Calculated properties

We ran r²SCAN on NaBiInF6 in F-43m, cubic and found that its root-mean-square band velocity at EF is 4.13 10⁵ m/s, its plasma frequency along the a axis is 2.49 eV, its unscreened plasma frequency along b is 2.49 eV and its Drude plasma frequency for E ∥ c is 2.49 eV.
As measured, SnMo6S8 (R-3) has a superconducting temperature of 12 K (Chevrel phase). When SnMo6S8 in R-3, rhombohedral is calculated with anisotropic Eliashberg theory in PBEsol, the anisotropic Eliashberg Tc is 9.6 K.
When Ba3Y4O9 in R32, rhombohedral is calculated with r²SCAN, the shear modulus is 50 GPa and the Young's modulus is 131 GPa.
When strontium zinc oxysulfide (SrZnOS) in R3m, rhombohedral is calculated with rev-vdW-DF2, the atomic volume is 19 Å³/atom.
We ran r²SCAN on MgSnO2F2 in Pmma, orthorhombic and found that its atomic volume is 12 Å³/atom.
We ran r²SCAN+U on CuCoO2 in P4_2/mmc, tetragonal and found that its magnetization M is 0.0 μB/atom.
When InGeS in P-3m1, trigonal is calculated with TASK, the theoretical Eg^dir − Eg (TASK) is 0.00 eV.
We ran r²SCAN on half-Heusler TaPtGa and found that its shear modulus is 79 GPa and its Young's modulus is 208 GPa.
When ScGeSe3 in P-31m is calculated with r²SCAN+rVV10, the compression modulus is 31 GPa.
When In2TiSe5 in P-1, triclinic is calculated with an optimally tuned hybrid (PBE-based), the tuned short-range Fock exchange fraction α is 24.7 % and the second central moment of the Wannier function used in the tuning procedure is 2.63 Å².
We ran HSE on PbIn2S4 in Pnma, orthorhombic and found that its theoretical smallest direct band-gap energy Eg,dir is 2.43 eV.
When LuAu3O6 in C2/m, monoclinic is calculated with HSE, the theoretical smallest direct band-gap energy Eg,dir is 2.72 eV.
When Th5OsTe4 in P4/m, tetragonal is calculated with r²SCAN+rVV10, the atomic volume is 27 Å³/atom.
We ran r²SCAN on iridium monoboride (IrB) in F-43m, cubic and found that its magnetization M is 0.0 μB/atom.
When Cu2HgSiTeS3 in Cm, monoclinic is calculated with a photodiode's simulation (drift-diffusion, with HSE06's gap and carriers and r²SCAN's spectrum), the photodiode cut-off frequency is 11.71 GHz, the η × f_3dB is 6.98 GHz, the photocurrent density at saturation is 5619.6 A/cm² and the photodiode quantum efficiency (QE) at 940 nm is 60 %.
Experimentally, Ba2CaWO6 (I4/m) has an optical gap of 3.6 eV (at room temperature, from the onset of optical absorption). When Ba2CaWO6 in I4/m is calculated with r²SCAN+U, the theoretical E_gap is 3.4 eV.
When Ca3LaSn4 in Pmm2 is calculated with MS2, the density ρ is 4.93 g/cm3 and the DOS at the Fermi level is 0.59 per eV per atom.
When carbon diselenide (CSe2) in I-42d, tetragonal is calculated with HSE, the formation energy is 0.7 eV per atom.
We ran HSE on cubic double perovskite strontium aluminum niobate and found that its theoretical smallest direct band-gap energy Eg,dir is 4.52 eV.
When CuAu-ordered silver indium disulfide is calculated with r²SCAN with spin-orbit coupling, the r2SCAN spin splitting at the valence band maximum is 0.000 meV, the coefficient of the k-linear term in the valence-band-edge spin splitting calculated with r2SCAN is 0.10 eV Å, the Rashba-like share of the spin pattern at the top of the valence band (r2SCAN meta-GGA) is 0.00 %, the CB-edge spin splitting Δc from r2SCAN is 0.000 meV and the r²SCAN linear spin-splitting constant α_CBM is 0.17 eV Å.
When ErWB4 in P6/mmm is calculated with r²SCAN, the density ρ is 11.08 g/cm3, the energy above the convex hull of competing phases is 129 meV atom⁻¹ and the DOS at the Fermi level is 0.24 per eV per atom.
We ran G₀W₀@r²SCAN, with spin-orbit coupling where it matters, averaged at 300 K, over all directions on BaSr2O2(O2) in I4/mmm, tetragonal and found that its G₀W₀ mean hole effective mass mh* is 1.67 mₑ.
We ran r²SCAN on SbTe5 in R-3m, rhombohedral (element: Te) and found that its mean screening shift of the Te 3d5/2 core level is -0.07 eV.
We ran HSE06+D3 on Ga5As5H5I2BrCl2 in Pmn2_1, orthorhombic and found that its theoretical E_gap is 2.4 eV.